{"formula": "orthorhombic Lu2ZrTiO7", "sg": "Imma", "xc": "r2SCAN", "average volume per atom [Å³/atom]": 12}
{"formula": "HgCu2SbS4", "sg": "Fmm2", "xc": "PET-OMat-S (machine-learned potential)", "average volume per atom [Å³/atom]": 22}
{"formula": "monoclinic Pt3Si", "xc": "PBEsol", "average volume per atom [Å³/atom]": 15}
{"formula": "SbNbO4", "sg": "C2/c", "xc": "MACE-MPA-0 (machine-learned potential)", "average volume per atom [Å³/atom]": 14, "measured": "SbNbO4 (Pna21): volume = 13.47 Å³/atom (diffraction)"}
{"formula": "tetragonal AgHg2BSe4", "sg": "I-4", "xc": "r2SCANh", "average volume per atom [Å³/atom]": 24}
{"formula": "monoclinic Sn3PtS8", "sg": "P2/m", "xc": "SevenNet-l3i5+D3(BJ) (machine-learned potential)", "average volume per atom [Å³/atom]": 21}
{"formula": "BaSrCrO4", "sg": "P21/m", "xc": "PBEsol", "average volume per atom [Å³/atom]": 16}
{"formula": "rhombohedral La3Cu4AlIn3", "sg": "R3m", "xc": "PBEsol", "average volume per atom [Å³/atom]": 22}
{"formula": "orthorhombic Ta2RuCo2Ni3", "sg": "Amm2", "xc": "PBEsol", "average volume per atom [Å³/atom]": 12}
{"formula": "monoclinic CaHgAs", "sg": "C2/m", "xc": "r2SCAN", "average volume per atom [Å³/atom]": 26}
{"formula": "monoclinic Cs2Al2P2S", "sg": "C2/m", "xc": "HSE06", "average volume per atom [Å³/atom]": 28}
{"formula": "orthorhombic La6ZnIn5", "sg": "Cmmm", "xc": "PET-OMat-S (machine-learned potential)", "average volume per atom [Å³/atom]": 30}
{"formula": "Pt8SeS7", "sg": "P1", "xc": "PBEsol", "average volume per atom [Å³/atom]": 17}
{"formula": "monoclinic Cs3GaAs2", "sg": "C2/c", "xc": "MS0", "average volume per atom [Å³/atom]": 46, "measured": "Cs3GaAs2 (P21/c): volume = 40.30 Å³/atom (diffraction)"}
{"formula": "monoclinic TiNb4", "sg": "C2/m", "xc": "r2SCAN", "average volume per atom [Å³/atom]": 18}
{"formula": "tetragonal Sc4BiTe2Se", "sg": "I4/mmm", "xc": "r2SCAN", "average volume per atom [Å³/atom]": 25}
{"formula": "MnFe3B4", "sg": "Pc", "xc": "PBEsol", "average volume per atom [Å³/atom]": 8}
{"formula": "monoclinic Ba2La2Si3Ge", "sg": "Cm", "xc": "r2SCAN", "average volume per atom [Å³/atom]": 29}
{"formula": "antifluorite Mg2Ge", "sg": "Fm-3m", "xc": "HSE06", "average volume per atom [Å³/atom]": 22}
{"formula": "hexagonal CoPd3", "sg": "P63/mmc", "xc": "r2SCAN", "average volume per atom [Å³/atom]": 14}
{"formula": "orthorhombic bismuth oxysulfide (Bi2O2S)", "sg": "Pnnm", "xc": "PBEsol", "average volume per atom [Å³/atom]": 17}
{"formula": "CuHg2GaS4", "sg": "I-42m", "xc": "SevenNet-0 (machine-learned potential)", "average volume per atom [Å³/atom]": 23}
{"formula": "monoclinic Hf2Nb2C3", "sg": "C2/m", "xc": "r2SCAN", "average volume per atom [Å³/atom]": 13}
{"formula": "monoclinic BaAg2SnS2Se2", "sg": "C2", "xc": "r2SCAN", "average volume per atom [Å³/atom]": 27}
{"formula": "CsSnBiBr6", "sg": "P-31c", "xc": "PBEsol", "average volume per atom [Å³/atom]": 43}
{"formula": "B19 TiPt", "sg": "Pmma", "xc": "EAM (force field)", "average volume per atom [Å³/atom]": 16, "measured": "TiPt (Pm-3m): volume = 16.26 Å³/atom (diffraction)"}
{"formula": "tetragonal BaIn6Al2", "sg": "P4/mmm", "xc": "MACE-MPA-0 (machine-learned potential)", "remark": "doubtful: it relaxed to a cell whose proportions differ from the given one's by over 8%", "average volume per atom [Å³/atom]": 27}
{"formula": "tetragonal La4FeCo3Sn4N4", "sg": "I-42m", "xc": "PBEsol", "average volume per atom [Å³/atom]": 18}
{"formula": "monoclinic Ti4Ta2MoWAl16", "sg": "Pm", "xc": "r2SCAN", "remark": "doubtful: the cells may differ in a second way, such as a distortion that only some of them made, so their differences needn't come from the stated change", "average volume per atom [Å³/atom]": 16}
{"formula": "orthorhombic ZrRuCoAl", "sg": "Imm2", "xc": "PBEsol", "average volume per atom [Å³/atom]": 14}
{"formula": "rhombohedral Cu4Rh2Al9", "sg": "R3", "xc": "PBEsol", "average volume per atom [Å³/atom]": 15}
{"formula": "rhombohedral lead metastannate (PbSnO3)", "sg": "R3c", "xc": "HSE06", "average volume per atom [Å³/atom]": 14, "measured": "PbSnO3 (Fd-3m): volume = 15.39 Å³/atom (diffraction)"}